Calculated properties

r2SCAN+rVV10 run on AuI(001) [P42/ncm] on top of GaAs(110) [F-43m] finished: W_sep = 0.185 J m⁻², smallest cross-interface atomic separation = 3.56 angstrom, interface dipole barrier = -0.0558 eV
r2SCAN+rVV10 with HSE06 band edges run on FeCo(110) [Pm-3m] on a NaBr(100) [Fm-3m] substrate (remark: this method failed a lab check: a barrier's change between two metals on one substrate) finished: electron Schottky barrier = 1.85 eV, hole Schottky barrier = 3.49 eV
r2SCAN run on Cr5V3Ta3Ti (#6) finished: G = 93 GPa, tensile modulus = 246 GPa
r2SCAN+rVV10 run on WO3(001) [P4/nmm] on top of MoO3(100) [Pnma] finished: W_sep = 0.331 J m⁻², smallest cross-interface atomic separation = 2.75 angstrom, interface dipole barrier = -0.148 eV
r2SCAN run on rocksalt ScSb (#225) finished: formation enthalpy = -1.12 eV per atom; vs experiment: formation enthalpy = -1.161 eV/atom (298 K, direct synthesis calorimetry)
r2SCAN+rVV10 with HSE06 band edges run on P63/mmc Co(0001) on R-3m CdCl2(0001) (remark: this method failed a lab check: a barrier's change between two metals on one substrate) finished: electron Schottky barrier = 0.244 eV, hole Schottky barrier = 4.62 eV
r2SCAN run on ZnCd2HgS4 (#31) finished: ρ = 5.37 g/cm^3, E_hull (compound itself excluded from the hull) = 14 meV per atom, atomisation energy per atom = 2.68 eV per atom
HSE06 + spin-orbit coupling run on Ge0.34375Si0.65625/Ge0.59375Si0.40625 heterojunction, pseudomorphic on Si0.5Ge0.5(001) finished: CBM of the second layer relative to the first layer = 0.231 eV, VBM of the first layer relative to the second layer = -0.192 eV, calculated band gap Eg of the first layer = 0.916 eV, calculated band gap Eg of the second layer = 0.955 eV
r2SCAN+rVV10 with HSE06 band edges run on FeNi3(111) [Pm-3m] on a Cr2O3(0001) [R-3c] substrate (remark: this method failed a lab check: a barrier's change between two metals on one substrate) finished: electron Schottky barrier = 1.86 eV, hole Schottky barrier = 2.68 eV
r2SCAN+rVV10 run on MgS(100) [Fm-3m] on top of HfS3(001) [P21/m] finished: W_sep = 0.303 J m⁻², smallest cross-interface atomic separation = 3.24 angstrom, interface dipole barrier = 0.292 eV
PBEsol run on Al8CuZr2 (#123) finished: G = 55 GPa, tensile modulus = 141 GPa
r2SCAN+rVV10 run on SrF2(110) [Fm-3m] on top of Ba2NF(10-14) [R-3m], lattice match 3 finished: W_sep = 0.816 J m⁻², smallest cross-interface atomic separation = 2.53 angstrom, interface dipole barrier = 0.0238 eV
r2SCAN+rVV10 with HSE06 band edges run on P63/mmc LiO(0001) on C2/c V2Se9(110) finished: VBM of the film relative to the substrate = -0.582 eV, CBM of the film relative to the substrate = 2.25 eV
r2SCAN+rVV10 run on Ti(0001) [P63/mmc] on top of Ca2SiO4(010) [Pnma] (remark: this method failed a lab check: work of separation) finished: W_sep = 1.58 J m⁻²
r2SCAN+rVV10 with HSE06 band edges run on ZnF2(100) [P42/mnm] grown on Ag2SiO3(011) [P212121] finished: VBM of the film relative to the substrate = -2.85 eV, CBM of the film relative to the substrate = 1.28 eV
r2SCAN run on Ti6Ge2Si (#189) finished: bulk elastic modulus = 142 GPa
r2SCAN+rVV10 with HSE06 band edges run on P42/mnm MgF2(110) on F-43m CdTe(110) finished: VBM of the film relative to the substrate = -5.39 eV, CBM of the film relative to the substrate = 2.95 eV
r2SCAN+rVV10 run on Fm-3m KCl(100) on P3121 Te(10-10) finished: W_sep = 0.204 J m⁻², smallest cross-interface atomic separation = 3.35 angstrom, interface dipole barrier = -0.396 eV
r2SCAN+rVV10 run on Fm-3m LiCl(100) on I-42d AgAlTe2(103) finished: W_sep = 0.172 J m⁻², smallest cross-interface atomic separation = 2.23 angstrom, interface dipole barrier = -0.927 eV
r2SCAN+rVV10 run on CdBaAsF (#129) finished: ρ = 6.21 g/cm^3, E_hull (compound itself excluded from the hull) = -31 meV per atom, atomisation energy per atom = 3.99 eV per atom
r2SCAN+rVV10 run on BaF2(110) [Fm-3m] on top of RbH(110) [Fm-3m], lattice match 3 finished: W_sep = 0.679 J m⁻², smallest cross-interface atomic separation = 2.66 angstrom, interface dipole barrier = -0.171 eV
r2SCAN with HSE06 band edges run on InAs(100)–Hf interface (remark: this method failed a lab check: a barrier's change between two contacts on one III–V crystal; this method failed a lab check: a barrier's change between two nitrides or other such compounds on Si or Ge) finished: electron Schottky barrier = -0.452 eV, hole Schottky barrier = 0.701 eV
r2SCAN+rVV10 run on N-ended tungsten carbide-type TaN(10−12)/Ni(001) interface finished: W_sep = 2.91 J m⁻², adhesion work (no more than twice the surface energy of the metal) = 2.91 J m⁻², wetting angle θ = 90.0 °, interface distance d_int = 1.46 angstrom
r2SCAN+rVV10 with HSE06 band edges run on PtCoO2(0001) [R-3m] on a WSe2(0001) [P63/mmc] substrate (remark: this method failed a lab check: a barrier's change between two metals on one substrate) finished: electron Schottky barrier = 0.472 eV, hole Schottky barrier = 0.944 eV